BaWTeO5F2 (P21/c): theory against experiment

Volume: calculated: r2SCAN 15.27 Å³/atom; r2SCAN+rVV10 14.8 Å³/atom | expt.: 15.17 Å³/atom (293 K, diffraction)